DFT results

compound, symmetry, system, measured, functional, remark, theoretical energy band gap [eV]
GaInN2, "Pmc2_1, No. 26", -, "In0.5Ga0.5N (alloy, wurtzite, P63mc): band gap = 1.75 eV (film, 295 K, optical absorption)", AM05, -, 0.57
BLaNiP, "P4/nmm, No. 129", "(100) surface plane, t_film = 6.0 Å", -, DFT (PBE), -, 0.00
NbMo, Cmmm, "(010) surface, 11.5 Å film", -, DFT (LDA), -, 0.00
InN2Sc, "P4/mmm, No. 123", -, -, r2SCAN+D3(BJ)-ATM, -, 1.06
GaInO8Sc2Zn2, "Cm, No. 8", -, -, hybrid DFT (HSE06), -, 3.46
BaO6SrTi2, "Fm-3m, No. 225", -, "Ba0.5Sr0.5TiO3 (alloy, Pm-3m): optical gap = 3.05 eV (film, spin-coated at 5500 rpm on Si(100), annealed 850 C, reflectance Tauc plot)", hybrid DFT (HSE06), -, 3.29
HfIrSi2, Pmn21, "(010) surface, 11.5 Å film", -, DFT (PBE), -, 0.00
BiGe2SbTe5, "Cm, No. 8", -, -, DFT (PBEsol), doubtful: the gap is so narrow that the bands may be crossed or inverted, 0.06
In2S3, "R-3c, No. 167", "(0001) surface plane, t_film = 6.0 Å", "bulk In2S3 (beta, tetragonal, I41/amd): band gap = 2.0 eV (single crystal, optical absorption)", DFT (LDA), -, 1.10
La2Sb, I4/mmm, -, "band gap = 0 eV (a metal, no gap)", DFT (PBEsol), -, 0.00
InS, "C2/m, No. 12", -, "InS (orthorhombic, Pnnm): band gap = 2.11 eV (single crystal, 10 K, optical absorption)", HSE03, -, 1.29
LiInSe2, Pna21, "(010) surface, 12.8 Å film", bulk LiInSe2 (Pna21): band gap = 2.83 eV (298 K), DFT (PBE), -, 1.79
SrAg2Sn2, I4/mmm, "(100) surface, 4.6 Å film", -, DFT (PBE), -, 0.00
CdHg3S3Se3Zn2, "P31m, No. 157", -, -, DFT (r2SCAN), -, 0.53
Al2In2Sr, "Imm2, No. 44", "(100) surface plane, t_film = 4.7 Å", -, DFT (PBE), -, 0.00
1T-SSeSn, -, "two-dimensional crystal, 1L", "SSeSn (alloy, P-3m1): band gap = 1.59 eV (nanostructure, diffuse reflectance)", HSE06@PBE, -, 1.59
BN, P-6m2, "sheet, 1 layer", "BN (P-6m2): optical gap = 6.15 eV (nanostructure, 1 layer, 4 K, deep-UV reflectance contrast)", DFT (LDA), -, 4.53
CoFe, "Cmmm, No. 65", "(100) surface plane, t_film = 4.2 Å", "bulk CoFe (phase not stated): band gap = 0 eV (metallic, no gap)", DFT (PBE), -, 0.00
Ge2NiPt, "P2_1/c, No. 14", "(010) surface plane, t_film = 5.9 Å", -, DFT (r2SCAN), -, 0.00
Ga3PAs2, Imm2, "(010) surface, 11.8 Å film", -, HSE06@PBE, -, 1.58
Ga6SSe5, -, two-dimensional crystal, -, PBE0@PBE, -, 3.76
NbP, "I4_1md, No. 109", "(110) surface plane, t_film = 3.5 Å", "bulk NbP (non-centrosymmetric tetragonal, I41md): band gap = 0 eV (metallic, no gap)", HSE03, -, 0.00
Al3Ga2InP6, "P31m, No. 157", -, -, PBE0@PBE, -, 2.93
Al2ScV, "Pmmm, No. 47", "(110) surface plane, t_film = 9.1 Å", -, DFT (r2SCAN), -, 0.00